Computed values

cubic Sn$_8$Ge$_7$C (space group F$\bar{4}$3m) by DFT-PBEsol -> density of electronic states g(E) within roughly 0.4 eV on either side of the Fermi level 0.156 states/eV per atom, G$_{VRH}$ 27.07 GPa, E$_{Hill}$ 68.67 GPa, c$_{11}$ 75.54 GPa, c$_{12}$ 36.29 GPa, c$_{44}$ 33.58 GPa
ZrNb5CN5 (space group P4mm), -1.6% uniaxial strain along [001] by DFT-PBEsol -> density of electronic states g(E) within roughly 0.4 eV on either side of the Fermi level 0.445 states/eV per atom, uniaxial stress (tension positive) -10.00 GPa
Hf3Nb2Mo3N8 (space group Pm), -1.5% uniaxial strain along [100] by rVV10 -> density of electronic states g(E) within roughly 0.4 eV on either side of the Fermi level 0.374 states/eV per atom
CoCrO4 (space group Cmcm) by DFT-PBEsol -> density of electronic states g(E) within roughly 0.4 eV on either side of the Fermi level 0.491 states/eV per atom, spin polarisation of the electronic states near the Fermi level 24.39 %, maximum local spin moment 0.369 μB
orthorhombic ordered W$_{0.5}$Mo$_{0.5}$As$_{0.5}$P$_{0.5}$ (space group Pmm2), +4.5% [010] uniaxial strain by optB88-vdW -> density of electronic states g(E) within roughly 0.4 eV on either side of the Fermi level 0.530 states/eV per atom
tetragonal AlCo$_2$Ta (space group P4/mmm), ferromagnetic configuration by DFT-r2SCAN -> density of electronic states g(E) within roughly 0.4 eV on either side of the Fermi level 0.350 states/eV per atom, spin polarisation of the electronic states near the Fermi level 87.59 %, maximum local spin moment 1.180 μB [experimental value: AlCo2Ta (Fm-3m): ordered moment = 0.75 μB (for Co)]
MnFePtNi (space group Pmmm), +3% uniaxial strain along [001], other dimensions held by DFT-PBEsol -> density of electronic states g(E) within roughly 0.4 eV on either side of the Fermi level 0.906 states/eV per atom, maximum local spin moment 3.185 μB, uniaxial stress (tension positive) 9.055 GPa
cubic Co$_7$Sc$_4$Ge$_6$ (space group Im$\bar{3}$m), +1.6% uniaxial deformation along [111], cell otherwise fixed by DFT-r2SCAN -> density of electronic states g(E) within roughly 0.4 eV on either side of the Fermi level 0.556 states/eV per atom, total energy per atom referenced to zero strain 3.233 meV atom⁻¹, uniaxial stress (tension positive) 4.579 GPa
monoclinic ordered Ta$_{0.5}$Nb$_{0.5}$O$_2$ (space group P2$_1$/c) by DFT-PBE -> density of electronic states g(E) within roughly 0.4 eV on either side of the Fermi level 0.427 states/eV per atom
tetragonal Zr$_3$La$_2$Li$_2$Se$_{10}$ (space group I4/mmm), pressure: 4 GPa by DFT-PBE (remark: doubtful) -> density of electronic states g(E) within roughly 0.4 eV on either side of the Fermi level 0.083 states/eV per atom
trigonal NbHf$_5$N$_6$ (space group P$\bar{3}$m1) by WC -> density of electronic states g(E) within roughly 0.4 eV on either side of the Fermi level 0.318 states/eV per atom
AlB2As3 (space group P-3m1) by optB88-vdW -> density of electronic states g(E) within roughly 0.4 eV on either side of the Fermi level 0.352 states/eV per atom